Formula; Symmetry; Case; Method; Remark; Calculated band gap [eV]; measured
PbCd₃S₄; Cm, monoclinic; -; hybrid DFT (HSE06); -; 2.0; -
BaGaAlSe₄; P4/nbm, tetragonal; (001) biaxial strain, ε = +1.5%; hybrid DFT (HSE06); -; 2.9; -
wolframite-type nickel(II) molybdate; P2/c, monoclinic; +2.4% strain along the [100] axis, no transverse cell relaxation; PBEsol+DMFT; not the ground state; 2.5; unstrained NiMoO4 (P2/c): band gap 1.7 eV (polycrystal, 295 K, optical reflectance edge)
Cu₂ZnTiS₂Se₂; Fmm2, orthorhombic; -; DFT (PBEsol); -; 0.4; -
monoclinic zinc molybdenum oxide; -; -; r²SCAN0+SOC; -; 4.5; band gap 3.22 eV (wolframite)
TiSiC₂; P6₃mc, hexagonal; (101̄0) biaxial strain, ε = -3%; hybrid DFT (HSE06); -; 1.7; -
LuGeTe; P4/nmm; on the lattice of ScGeTe; DFT (PBEsol); -; 0.0; -
RbAg2AuS2; C2/m; +1.6% biaxial strain in the (010) plane, other dimensions held; hybrid DFT (HSE06); -; 2.6; -